Y<sub>3</sub>Co<sub>2</sub>Ni (space group P4/mmm) | r2SCAN meta-GGA | ΔH<sub>f</sub>: -0.2 eV atom⁻¹
SrAu<sub>2</sub>Ga (space group P6<sub>3</sub>/mmc) | DFT (PBEsol) | lowest optical-branch frequency at the BZ center (negative for an imaginary mode): 37.22 cm⁻¹
NaLuSe<sub>2</sub>(10-10) slab (space group R-3m), 10.4 Å thick | r2SCAN meta-GGA | mean nearest-neighbor separation: 2.714 Å | film thickness measured between the outermost atomic centers: 9.411 Å | minimum atomic pair distance r<sub>min</sub>: 2.559 Å
YCuSe<sub>2</sub> (space group P2/m) | r2SCAN meta-GGA | ΔH<sub>f</sub>: -1.4 eV atom⁻¹
W3Se2Te4 (space group P-6m2), P substituting for Te (site 1 of 2), 1 in 16 | r2SCAN meta-GGA (remark: doubtful: the moment doesn't fit the electron count, so bands are partly filled on this k-mesh) | computed ε(lowest unoccupied) − ε(highest occupied): 0.000 eV
ordered Al<sub>0.75</sub>In<sub>0.25</sub>P<sub>0.25</sub>As<sub>0.25</sub>Sb<sub>0.5</sub> (space group Amm2) | DFT-LDA (remark: doubtful: it includes the strain energy of another functional's geometry) | formation energy referenced to the Amm2 phases of Al<sub>4</sub>PAsSb<sub>2</sub> and In<sub>4</sub>PAsSb<sub>2</sub>: 13.98 meV atom⁻¹
Mn<sub>2</sub>Zn<sub>5</sub> (space group C2/c) | DFT (PBEsol) (remark: not the ground state) | speed of sound (longitudinal, polycrystalline): 4.644 km/s | transverse wave speed c<sub>T</sub> in a polycrystalline solid: 2.533 km/s | Debye temperature from elastic wave velocities: 356.2 K
α-GeTe (space group R3m), Ag substituting for Ge, 1 in 16 | HSE06 hybrid DFT (remark: doubtful: it includes the strain energy of another functional's geometry) | substitution energy: 0.1 eV
PbAl<sub>2</sub>TiO<sub>6</sub> (space group C2/c), H<sub>i</sub>[0] defect, cell size N<sub>atoms</sub> = 40 | HSE06 hybrid DFT | maximum atomic displacement in the host lattice: 0.751 Å
half-Heusler LiMgAs | PET-OMAD-S (machine-learned potential) | volume per atom: 19 Å³ per atom
Fe<sub>3</sub>B<sub>4</sub> (space group Immm), S<sub>B</sub> defect (9-fold site), 1 of 20 replaced | r²SCAN+rVV10 | electronic DOS in a window of about ±0.4 eV centered on the Fermi energy: 0.465 states/eV per atom | spin polarization around the Fermi energy: -29.42 % | net magnetic moment of the simulation cell (spin only): 27.79 μB | largest local spin magnetic moment μ<sub>spin</sub>: 2.501 μB
YScAu<sub>2</sub>Ga<sub>2</sub> (space group P-3m1) | DFT (PBEsol) | second-order elastic constant C<sub>33</sub>: 132.5 GPa | second-order elastic constant C<sub>44</sub>: 46.23 GPa | ν<sub>VRH</sub>: 0.279 | speed of sound (longitudinal, polycrystalline): 4.302 km/s | transverse wave speed c<sub>T</sub> in a polycrystalline solid: 2.381 km/s | Debye temperature from elastic wave velocities: 295.7 K
CsCl-type CsAu (space group Pm-3m), Zn substituting for Au, 1 in 16 | DFT (PBEsol) (remark: doubtful) | substitution energy: 1.1 eV
NbNi<sub>2</sub>Al (space group P4/mmm) | DFT (PBEsol) | Debye temperature from elastic wave velocities: 475.7 K [experiment: NbNi2Al (Fm-3m): Debye temperature 280 K (calorimetric, low-temperature specific heat)]
Fr<sub>2</sub>PtI<sub>6</sub>, (111)-oriented slab, ~13 Å thick, indexed on the ordered crystal's axes, outermost Fr replaced by Rb | r2SCAN meta-GGA | IP: 5.8 eV
CaMg<sub>3</sub>(0001) slab (space group P6<sub>3</sub>/mmc), 10.6 Å thick | r2SCAN meta-GGA | WF: 3.6 eV
Pb<sub>7</sub>Ga<sub>2</sub> (space group P-31m) | DFT (PBEsol) | ΔH<sub>f</sub>: 0.0 eV atom⁻¹
wolframite-type gallium tantalate (space group P2/c) | HISS+SOC | computed minimum vertical band gap: 6.263 eV
Ag<sub>2</sub>Pd<sub>3</sub> (space group Fmmm) | r2SCAN meta-GGA | volume per atom: 16 Å³ per atom
Sr3Pd7Si2 (space group C2/m) | r2SCAN meta-GGA | electronic DOS in a window of about ±0.4 eV centered on the Fermi energy: 0.374 states/eV per atom
Sr<sub>2</sub>NiRu<sub>3</sub>Ge<sub>4</sub> (space group C222) | DFT (PBEsol) (remark: doubtful: it relaxed to a cell whose proportions differ from the given one's by over 8%) | speed of sound (longitudinal, polycrystalline): 4.695 km/s | transverse wave speed c<sub>T</sub> in a polycrystalline solid: 2.706 km/s | Debye temperature from elastic wave velocities: 339.0 K
Sr<sub>2</sub>AuBiO<sub>6</sub> (space group C2/m), Pb<sub>Sr</sub> defect, 1 of 10 replaced | DFT (PBEsol) | computed widest DOS gap near the Fermi level E<sub>F</sub>: 1.052 eV | computed ε(lowest unoccupied) − ε(highest occupied): 1.052 eV
Mg<sub>5</sub>Pd<sub>6</sub>Sn(001) slab (space group P2/m), 6.6 Å thick | HSE03 (remark: doubtful: it includes the strain energy of another functional's geometry) | surface energy σ: 1.2 J/m²
PdSe (palladium(II) selenide) (space group P4<sub>2</sub>/mmc), (101) slab, 12.7 Å thick | HSE06 hybrid DFT (remark: doubtful) | computed E<sub>gap</sub>: 0.5 eV [experiment: PdSe (B34, P42/m): band gap 0.2 eV (polycrystal, thermal gap, n-type)]
RaAgSF (space group P4/nmm), Zn<sub>Ag</sub> defect, 1 of 8 replaced | optB88-vdW | computed widest DOS gap near the Fermi level E<sub>F</sub>: 1.299 eV | computed ε(lowest unoccupied) − ε(highest occupied): 0.000 eV
Sr<sub>3</sub>PdAl<sub>3</sub>Ge<sub>2</sub> (space group P-62m) | DFT-LDA | volume per atom: 22 Å³ per atom
VPd<sub>2</sub>Zn (space group P4/mmm), Vac<sub>V</sub>[0] defect, cell size N<sub>atoms</sub> = 32 | HSE12 | electronic DOS in a window of about ±0.4 eV centered on the Fermi energy: 0.371 states/eV per atom
Pd<sub>3</sub>CuZn (space group Cmcm) | GAM (remark: doubtful: it includes the strain energy of another functional's geometry) | ΔH<sub>f</sub>: -0.3 eV atom⁻¹
BaZn<sub>3</sub>Al<sub>4</sub> (space group P4/mmm) | HISS (remark: doubtful) | electronic DOS in a window of about ±0.4 eV centered on the Fermi energy: 0.268 states/eV per atom
chalcopyrite CuInS2 (space group I-42d), Rh substituting for Cu, 1 in 8 | optB88-vdW (remark: doubtful: it includes the strain energy of another functional's geometry) | substitution energy: 1.6 eV
ordered Mg<sub>0.25</sub>Zn<sub>0.75</sub>O, (100)-oriented slab, ≈11 Å thick, Zn → Cd substitution at the outermost Zn sites | r2SCAN meta-GGA | IP: 3.5 eV
BaCoS<sub>2</sub>O<sub>8</sub> (space group C2/m), He<sub>i</sub>[0] defect, pure-element reservoirs, 36-atom supercell | r²SCAN+rVV10 (remark: doubtful: it includes the strain energy of another functional's geometry) | ΔE<sub>f</sub>: 0.1 eV